First-principles data

With PBEsol, we obtain for Fe3NiB4 in Pmn2_1 (biaxially strained by +1.5% in the (100) plane) a magnetic moment per atom of 0.3 μB/atom.
Calculations on NiRuCuAl in F-43m with PBEsol yield a magnetic moment per atom of 0.2 μB/atom.
Calculations on MnRh in Pm-3m (biaxially strained by +1% in the (001) plane) with PBEsol yield a magnetic moment per atom of 2.0 μB/atom.
With RPBE, we obtain for Co5Cu in P-3m1 (biaxially strained by +1.6% in the (0001) plane) a magnetic moment per atom of 1.4 μB/atom.
With PBEsol, we obtain for NiPt in R-3m (AFM, alternating (11-20) planes) a magnetic moment per atom of 0.0 μB/atom. When Ni0.5Pt0.5 (alloy, Fm-3m) is measured, the saturation moment per atom is 0.22 μB (average moment per atom).
Calculations on SrGeCrNbO6 in F-43m with PBE+U yield a magnetic moment per atom of 0.3 μB/atom.
With r2SCAN, we obtain for NaCu2NiF7 in C2/c a magnetic moment per atom of 0.0 μB/atom.
Calculations on Hf2CrN3 in C2/c with PBE yield a magnetic moment per atom of 0.3 μB/atom.
Calculations on W2Mn3Si in P6_3/mmc (uniaxial strain ε = -2.4% along [0001]) with PBEsol yield a magnetic moment per atom of 0.6 μB/atom.
Calculations on Sr2HfFeO6 in Fm-3m (spins ferromagnetic) with PBE yield a magnetic moment per atom of 0.2 μB/atom.
Calculations on MnPtNi6 in P4/mmm with optB88-vdW yield a magnetic moment per atom of 0.8 μB/atom.
With PBE+U, we obtain for NaCrO2 in C2/m a magnetic moment per atom of 0.0 μB/atom.